Simulation summary

crystal	symmetry	theory	ΔE<sub>f</sub> [eV/atom]	experiment
molybdenum trioxide	C2, No. 5	r2SCAN+U	-1.89	MoO3 (orthorhombic MoO3 type, Pnma): formation enthalpy = -180.3 kcal/mol (298 K)
BaRu<sub>2</sub>O<sub>8</sub>	C2/m, No. 12	DFT-r2SCAN	-1.27	-
Sr<sub>4</sub>PtBi<sub>2</sub>	I-42d, No. 122	DFT-r2SCAN	-0.99	-
germanium diselenide	Fdd2, No. 43	r2SCAN+rVV10	-0.29	GeSe2 (P21/c): formation enthalpy = -102 kJ/mol (by combustion calorimetry in fluorine)
TiO2-OI	Pbca	r2SCANh	-3.31	formation enthalpy = -941.8 kJ/mol, or -3.254 eV/atom (brookite, 298 K)
Cs3NaAl4O8	P-1	DFT-r2SCAN	-2.71	-
CaCo3Ti4O12	R3	r2SCAN+U	-2.71	-
HfIrBeGa	F-43m, No. 216	DFT-HSE06	-0.58	-
Hf<sub>3</sub>TiN<sub>4</sub>	R-3m, No. 166	DFT-r2SCAN	-1.88	-
Pd<sub>3</sub>Au<sub>2</sub>Cd	P4/nmm, No. 129	DFT-r2SCAN	-0.27	-
Cs4B6Bi5Sb6	R3	DFT-HSE06	-0.18	-
Tl4Si2Te5Se	P-1	r2SCAN+rVV10	-0.30	-